Calculated properties

Task: estimate the GGA-PBEsol result for tetragonal Li2TlAsO4 (space group I-42m, tetragonal).
Answer: enthalpy of formation -1.58 eV atom⁻¹

Task: estimate the r2SCAN+SOC result for tetragonal SrIr2B2N (space group I4/mmm, tetragonal) (at 5 GPa).
Answer: DOS within ~0.2 eV of E_F 0.335 states/eV per atom

Task: estimate the GGA-PBEsol result for orthorhombic BAl2N3 (space group Imm2, orthorhombic).
Answer: average high-frequency dielectric constant 4.841 and zero-frequency electronic refractive index (directional average) 2.200

Q: What does LDA give for Fe6Co4NiPd (space group C2/m)?
A: The magnetization M is 1.95 Bohr magnetons per atom.

Q: What does GGA-PBEsol give for orthorhombic Ti3Se (space group Cmcm, orthorhombic) (remark: without LO-TO splitting)?
A: The ω_max(Γ) is 304 1/cm.

Task: estimate the r²SCAN result for monoclinic La2TaNbO8 (space group Cm, monoclinic).
Answer: electron effective mass m* 1.13 m_0

Q: What does vdW-DF give for trigonal ZrNbTiN3 (space group P-3m1, trigonal) (remark: doubtful: it includes the strain energy of another functional's geometry)?
A: The enthalpy of formation is -1.66 eV atom⁻¹.

Task: estimate the r²SCAN result for orthorhombic Al6P5As (space group Pmm2, orthorhombic).
Answer: electron effective mass m* 0.31 m_0

Q: What does PBE0 give for rhombohedral CdZnSSe (space group R3m, rhombohedral) (under uniaxial strain of -4.5% in the [0001] direction)?
A: The computed energy band gap is 2.49 eV.
In the lab, Cd0.5Zn0.5S0.5Se0.5 (wurtzite, P63mc) shows a band gap of 2.45 eV (film, 300 K, optical transmission).

Q: What does HSE give for trigonal MgZnInSn (space group P3m1, trigonal)?
A: The lowest optical-branch frequency at the BZ center (negative for an imaginary mode) is 69.71 1/cm.

Q: What does GGA-PBEsol give for RuCu3 (space group P-6m2)?
A: The enthalpy of formation is 0.18 eV atom⁻¹.

Q: What does rMS-RPBEl give for tetragonal PdCuMg2 (space group P4/mmm, tetragonal)?
A: The enthalpy of formation is -0.40 eV atom⁻¹.

Q: What does GGA-PBEsol give for tetragonal CaPb4Se5 (space group I4/m, tetragonal)?
A: The elastic stiffness constant C33 is 134.9 GPa, the elastic stiffness constant C44 is 17.29 GPa, the highest zone-center phonon frequency of the computed cell is 175.4 1/cm, the Hill-averaged Poisson ratio is 0.268, the polycrystalline P-wave velocity is 3.505 km s⁻¹ and the isotropic aggregate V_S is 1.973 km s⁻¹.

Task: estimate the HSE03 result for Co2NiAl (space group P4/mmm) (-1% uniaxial strain along [110]).
Answer: magnetization M 0.85 Bohr magnetons per atom

Q: What does r²SCAN give for monoclinic Cr2Ta2C3 (space group C2/m, monoclinic) (under biaxial strain of +1% in the (010) plane)?
A: The maximum distance from Cr to its first-shell neighbors is 1.989 angstrom and the out-of-plane strain ε_⊥ for the (010) orientation is -0.515 %.

Task: estimate the GGA-PBEsol result for rhombohedral BaPdAlGa (space group R3m, rhombohedral) (remark: without LO-TO splitting).
Answer: ω_max(Γ) 256 1/cm

Task: estimate the r²SCAN result for tetragonal HfZrV2Si2 (space group I4mm, tetragonal) (with the lattice vectors of HfZrNb2Si2).
Answer: nearest-neighbor distance averaged over all atoms 2.699 angstrom and average distance from the V site to its 8 nearest neighbors 2.675 angstrom

Q: What does r²SCAN give for RbSbO2 (space group C2/c) (remark: without LO-TO splitting)?
A: The ω_max(Γ) is 620 1/cm.

Q: What does r²SCAN give for Mn4RhAu3 (space group I4/mmm) (remark: not the ground state; doubtful: it relaxed to a cell whose proportions differ from the given one's by over 8%)?
A: The bulk elastic modulus is 132 GPa.

Q: What does r²SCAN give for Nb3V2Cr (space group Cmmm) (+2.4% biaxial strain in the (001) plane)?
A: The unit-cell edge length a is 4.386 angstrom, the unit-cell edge length b is 14.02 angstrom, the c lattice constant is 3.063 angstrom, the ρ is 7.628 g/cc, the nearest-neighbor distance averaged over all atoms is 2.676 angstrom and the shortest Nb nearest-neighbour distance is 2.675 angstrom.

Q: What does PET-OMAD-S (machine-learned potential) give for hexagonal Cu6MgAl (space group P-6m2, hexagonal) (remark: without LO-TO splitting)?
A: The ω_max(Γ) is 324 1/cm.

Q: What does SCAN give for hexagonal gallium phosphide (space group P-6m2, hexagonal)?
A: The DOS within ~0.2 eV of E_F is 0.353 states/eV per atom and the ⟨v_F⟩ is 11.48 10⁵ m/s.

Q: What does LDA (VWN) give for 1T-SnSe2 (space group P-3m1)?
A: The computed energy band gap is 0.48 eV.
In the lab, it shows a band gap of 1.0 eV.

Task: estimate the r²SCAN result for monoclinic CaFeOS (space group P21, monoclinic) (under biaxial strain of +1.2% in the (100) plane).
Answer: highest zone-center phonon frequency of the computed cell 579.1 1/cm, max. atomic spin moment m_s 3.178 Bohr magnetons, energy relative to the unstrained structure 2.102 meV/atom and average of the two in-plane principal stresses (tension taken as positive) 1.593 GPa

Task: estimate the optB86b-vdW result for cubic MnPd2Sn (space group Fm-3m, cubic).
Answer: atomic volume 16.1 Å^3/atom
Measurements on it find a volume of 16.25 Å³/atom (diffraction).

Q: What does r²SCAN give for Hf4SnPbAs6 (space group I-42m) (on the lattice of Hf4PbGeAs6) (remark: without LO-TO splitting)?
A: The ω_max(Γ) is 248 1/cm.

Task: estimate the r²SCAN result for orthorhombic YCoAl2 (space group Cmcm, orthorhombic) (with the lattice vectors of YCoIn2).
Answer: DOS within ~0.2 eV of E_F 0.655 states/eV per atom

Task: estimate the SCAN result for NiSnSb (space group F-43m).
Answer: enthalpy of formation -0.09 eV atom⁻¹

Q: What does r²SCAN give for Ba2FeO2F2 (space group I4/mmm)?
A: The atomic volume is 17.2 Å^3/atom.

Task: estimate the r²SCAN result for monoclinic Cu2HgSiSe2Te2 (space group C2, monoclinic).
Answer: computed energy band gap 0.21 eV

Q: What does r²SCAN give for rock-salt zirconium nitride?
A: The electron-phonon resistivity at 300 K is 14.4 μΩ·cm.
When ZrN (Fm-3m) is measured, the resistivity is 21.1 μΩ cm (cubic).

Q: What does HSE give for hexagonal Nb4B2SnS (space group P-6m2, hexagonal) (remark: without LO-TO splitting)?
A: The ω_max(Γ) is 670 1/cm.